{"formula": "SrO2", "sg": "I4/mmm", "case": "+2% uniaxial strain along [100]", "experimental value": "unstrained SrO2 (I4/mmm): volume = 13.76 Å³/atom (diffraction)", "xc": "MACE-MPA-0 (machine-learned potential)", "volume per atom [Å³ per atom]": 15}
{"formula": "SrIr2B2", "sg": "No. 70", "case": "(001) plane strained biaxially by +3%", "experimental value": "unstrained SrIr2B2 (Fddd): volume = 15.19 Å³/atom (diffraction)", "xc": "r2SCAN", "volume per atom [Å³ per atom]": 16}